Simulation summary

VScSe2Te2 in P-6m2, No. 187 was studied in LDA (remark: doubtful: it includes the strain energy of another functional's geometry), where its energy of formation equals -0.69 eV/atom.

PdRu3GeSi3 in Pm was studied in SevenNet-l3i5 (machine-learned potential), where its energy of formation equals -0.52 eV/atom.

MnNbGe2 in P21 was studied in PBEsol, where its energy of formation equals -0.24 eV/atom.

Within PET-OMat-S (machine-learned potential), Sn6BiAs3 in R-3m is found to have an energy of formation of 0.16 eV/atom.

SiO$_{2}$ in Cc was studied in MACE-MPA-0 (machine-learned potential), where its energy of formation equals -2.98 eV/atom. When SiO2 (Cc) is measured, the formation enthalpy is -907.4 kJ/mol (298.15 K, assessed thermochemical data).

LaAgCs$_{2}$Cl$_{6}$ in Fm$\bar{3}$m was studied in LAK (remark: doubtful: it includes the strain energy of another functional's geometry), where its energy of formation equals -2.28 eV/atom.

Within PBE, AlGaInAs$_{3}$ in Imm2 is found to have an energy of formation of -0.34 eV/atom.

Within r2SCAN, HfAl$_{2}$PbO$_{6}$ in P4/mmm is found to have an energy of formation of -2.73 eV/atom.

InAl6N5As2 in Imm2 was studied in optB88-vdW (remark: doubtful: it includes the strain energy of another functional's geometry), where its energy of formation equals -1.00 eV/atom.

Within SevenNet-0 (machine-learned potential), ordered Hf$_{0.25}$Zr$_{0.75}$O$_{2}$ in P$\bar{4}$2m is found to have an energy of formation of -3.39 eV/atom.

Within LDA, Ge$_{3}$As$_{4}$ in P31c (remark: doubtful: it includes the strain energy of another functional's geometry) is found to have an energy of formation of 0.14 eV/atom.

Within BLYP, VNbO$_{4}$ in Cmmm is found to have an energy of formation of -2.68 eV/atom.